compound, space group, system, theory, remark, result, measured
Tm2NiAl12, No. 125, -, PBE, -, cell volume per atom 18.5 Å^3/atom, -
wurtzite gallium phosphide, -, -, GW (G0W0@PBE), -, theoretical VBM–CBM gap 1.90 eV, "GaP (P63mc): band gap 2.19 eV (nanostructure, film, 10 K, photoluminescence excitation)"
CrB, Cmcm, +2% uniaxial strain along [010], r2SCAN+rVV10, -, cell volume per atom 8.3 Å^3/atom, unstrained CrB (Cmcm): volume 8.55 Å³/atom (diffraction)
NaLaSn2O6, No. 225, -, HSE06@PBE, -, "theoretical direct gap Eg,dir 3.471 eV", -
Cd2SSe, R-3m, -, PBEsol, -, crystallographic density Dx 6.623 g/cm³; mean nearest-neighbour distance 2.744 Å; unit-cell parameter a 3.902 Å; c-axis length 19.16 Å; minimum distance from Cd to any other atom 2.726 Å, -
ScB3N4, No. 187, keeping the AlB3N4 lattice, rev-vdW-DF2, -, electronic density of states near the Fermi level (within about 0.2 eV) 0.142 states/eV per atom, -
Mn2STe, No. 187, "+2.4% shear, axes [11-20] and [0001]", PBE, -, net spin moment 0.00 Bohr magnetons per atom, -
ZrTiGe2, No. 187, P-6m2 starting geometry, r2SCAN, -, ΔEf -0.70 eV/atom, -
B2 nickel monoaluminide, -, -0.8% uniaxial deformation along [001], EAM (force field), -, strain energy per atom 0.169 meV per atom; longitudinal stress in uniaxial tension (+) or compression (−) -0.618 GPa, -
DyPtBi, F-43m, -0.5% biaxial strain in the (001) plane, PBE, "doubtful: the cells may be in different spin or electronic states, so their differences needn't come from the stated change", strain along the (001) plane normal 0.763 %, -
La2FeAlO6, No. 123, pressure: 5 GPa, PBEsol, -, electronic density of states near the Fermi level (within about 0.2 eV) 0.249 states/eV per atom; near-EF spin polarization -57.73 %, -
ZnSiN2 (zinc silicon nitride), No. 187, -, PBE+D3(BJ), -, electronic density of states near the Fermi level (within about 0.2 eV) 0.274 states/eV per atom; average band velocity magnitude at EF 5.097 10⁵ m/s, -
Ti3PtSi4, No. 6, -1% uniaxial deformation along [001], PBEsol, -, longest center-to-vertex distance in the Ti coordination polyhedron 2.735 Å, -
TiS2 (titanium disulfide), No. 164, biaxially strained by +3% in the (0001) plane, LDA, without LO-TO splitting, highest Γ-point phonon frequency 359 cm^-1, -
Ni2Ge, P63/mmc, -, PBEsol, -, electronic density of states near the Fermi level (within about 0.2 eV) 0.597 states/eV per atom, -
HfZrSi2O8, No. 119, biaxially strained by -3% in the (001) plane, PBEsol, doubtful, strain energy per atom 27.08 meV per atom, -